Computed values

| formula | space group | system | theory | remark | mean atomic volume [Å³/atom] | experimental value |
|---|---|---|---|---|---|---|
| CuAlS<sub>2</sub> | No. 8 | - | CHGNet 0.3.0+D3(BJ) (machine-learned potential) | - | 18.0 | CuAlS2 (I-42d): volume = 18.38 Å³/atom (diffraction) |
| MgHg<sub>3</sub>S<sub>2</sub>Se<sub>2</sub> | No. 160 | - | hybrid DFT (HSE06) | - | 26.9 | - |
| Ca<sub>2</sub>GeS<sub>3</sub> | No. 15 | - | DFT (r2SCAN) | - | 22.6 | - |
| In<sub>2</sub>Al<sub>4</sub>As<sub>5</sub>Bi | No. 156 | -0.75% biaxial strain in the (0001) plane | hybrid DFT (HSE06) | - | 25.7 | - |
| Ta<sub>4</sub>RhCu<sub>3</sub>Al<sub>4</sub> | No. 38 | at 10 GPa | MACE-MPA-0 (machine-learned potential) | - | 14.2 | - |
| C<sub>4</sub>H<sub>8</sub>N<sub>10</sub>O<sub>8</sub> | No. 2 | at 6 GPa | r²SCAN+D3(BJ) | - | 7.9 | C4H8N10O8 (P-1) at ambient pressure: volume = 9.79 Å³/atom (296 K, diffraction) |
| Nb<sub>2</sub>Mn<sub>3</sub>Au | No. 194 | - | DFT (PBEsol) | - | 13.8 | - |
| PdIn | No. 191 | - | MACE-MPA-0 (machine-learned potential) | - | 21.3 | - |
| bcc Ge | - | - | WC | - | 18.5 | Ge (Fd-3m): volume = 22.64 Å³/atom (298 K, diffraction) |
| La<sub>3</sub>Cu | No. 44 | - | PET-OMat-S (machine-learned potential) | - | 30.6 | - |
| La<sub>4</sub>AsPTe<sub>2</sub> | No. 25 | - | hybrid DFT (HSE06) | - | 31.1 | - |
| BaIrGe | No. 129 | - | SOGGA | doubtful: it relaxed to a cell whose proportions differ from the given one's by over 8% | 26.3 | - |
| Ta<sub>2</sub>Re<sub>4</sub>Mo | No. 12 | - | DFT (r2SCAN) | - | 15.7 | - |
| Co2Ni2CuAl5 | P2/m | - | SevenNet-l3i5 (machine-learned potential) | - | 12.1 | - |
| Cd3Hg2ZnTe6 | P3m1 | +1.6% biaxial strain in the (0001) plane | DFT (r2SCAN) | - | 35.0 | - |
| Cd<sub>3</sub>FeGe<sub>2</sub>O<sub>8</sub> | No. 26 | - | PBE+U | - | 13.7 | - |